Experiment gives Li2ZrO3 (C2/c) a formation enthalpy of -3.0442 eV/atom (298 K). monoclinic Li<sub>2</sub>ZrO<sub>3</sub> was studied in MACE-MPA-0+D3(BJ) (machine-learned potential), where its enthalpy of formation equals -2.92 eV atom⁻¹.
A sheet of trigonal yttrium bromide YBr (P-3m1) (number of layers: 2) was studied in rVV10, where its cleavage energy equals 0.30 J m-2.
Within PBEsol+D3, a sheet of trigonal thallium gallium sulfide TlGaS<sub>2</sub> (P3m1) (1-layer) (remark: doubtful) is found to have an E<sub>vac</sub> − E<sub>CBM</sub> of 5.26 eV.
cubic zirconium tin carbide ZrSn<sub>3</sub>C<sub>4</sub> (P-43m) was studied in GGA-PBEsol, where its orientationally averaged electronic relative permittivity ε<sub>r</sub>,∞ equals 11.08.
Within r²SCAN, the (11-20) rhombohedral In<sub>2</sub>CO surface (R3m) (7.4 Å thin film) (remark: doubtful: it includes the strain energy of another functional's geometry) is found to have a surface energy of 1.02 J m-2.
KRb3Ta4O12 (Cm) was studied in SevenNet-l3i5 (machine-learned potential), where its mean atomic volume equals 17.1 A^3/atom.
Within rSCAN, tetragonal calcium cadmium silicide CaCd<sub>3</sub>Si (P4/nmm) is found to have a calculated band gap of 0.00 eV.
Within optB86b-vdW, a sheet of monoclinic Sb<sub>4</sub>As<sub>3</sub>Br<sub>3</sub> (C2/m) (number of layers: 2) is found to have a calculated band gap of 0.00 eV.
Ru<sub>Ir</sub> in orthorhombic tantalum iridium silicide TaIrSi (Pnma) (substituted fraction x = 1/8) was studied in GGA-PBEsol, where its substitution energy E<sub>sub</sub> equals 0.35 eV.
the (100) orthorhombic perovskite BaZrS<sub>3</sub> surface (10.8 Å thin film) was studied in GGA-PBEsol, where its ionisation energy equals 5.77 eV.
Within r²SCAN+SOC, the (001) surface of rock-salt TlBr (Fm-3m) (16.9 Å film) is found to have an ionisation energy of 5.67 eV.
The (100) surface of Ir2B3 (C2/m) (10.5 Å film) was studied in GGA-PBE, where its surface energy equals 1.31 J m-2.
Within GGA-PBE, the (010) β-WP<sub>2</sub> surface (16.8 Å thin film) is found to have a density of electronic states g(E) within roughly 0.2 eV on either side of the Fermi level of 0.329 states/eV per atom.
rhombohedral PbSnSSe (R3m) was studied in GGA-PBEsol, where its calculated band gap equals 0.15 eV.
Measurements on MgZn3O4 (alloy, P63mc) find a band gap of 3.83 eV (film, optical absorption). Within HSE06@PBE, monoclinic magnesium zinc oxide MgZn<sub>3</sub>O<sub>4</sub> (Cm) is found to have a calculated band gap of 2.99 eV.
Zn<sub>Al</sub> (site 1 of 2) in monoclinic aluminum carbide Al<sub>4</sub>C<sub>3</sub> (C2/m) (+1.2% biaxial strain in the (11-20) plane, 1/16 doping) was studied in GGA-PBE, where its substitution energy E<sub>sub</sub> equals 2.57 eV.
H<sub>i</sub><sup>0</sup> in monoclinic aluminum gallium nitride AlGaN<sub>2</sub> (Cm) (32-atom supercell at -1% equibiaxial strain parallel to (11-20), pure elements as reservoirs) was studied in PET-OMat-S (machine-learned potential), where its defect formation energy equals 2.24 eV.
Ar<sub>i</sub><sup>0</sup> in loellingite FeAs<sub>2</sub> (supercell of 24 atoms) was studied in GGA-PBEsol, where its largest displacement magnitude among host-lattice atoms equals 1.503 Å.
A neutral Al vacancy (site 1 of 4) in Mo3Al8 (C2/m) (33-atom cell) was studied in r²SCAN, where its average outward displacement of the defect's nearest neighbors equals -0.049 Å and its largest displacement magnitude among host-lattice atoms equals 0.258 Å.
the (11-20) rhombohedral Ga<sub>3</sub>AlP<sub>3</sub>As surface (R3m) (5.8 Å thin film) was studied in GGA-PBEsol, where its surface energy equals 0.90 J m-2.
Within PBE+D3(BJ), a sheet of monoclinic molybdenum tin telluride Mo<sub>3</sub>SnTe<sub>8</sub> (Pm) (1-layer) is found to have an enthalpy of formation of -0.06 eV atom⁻¹.
Within SevenNet-l3i5 (machine-learned potential), the (110) cubic Hf-Pd-Al compound HfPdAl surface (F-43m) (8.7 Å thin film) is found to have a surface energy of 1.41 J m-2.
In the lab, SnSe (orthorhombic (GeS-type, Pnma)) shows an electron affinity of 4.03 eV ((100) face, photoemission plus optical absorption). A sheet of orthorhombic SnSe (Pnma) (1-layer) was studied in GGA-PBE, where its E<sub>vac</sub> − E<sub>CBM</sub> equals 3.34 eV.
The (11-20) surface of AgBiS2 (R-3m) (8.0 Å film) was studied in GGA-PBEsol, where its ionisation energy equals 4.70 eV.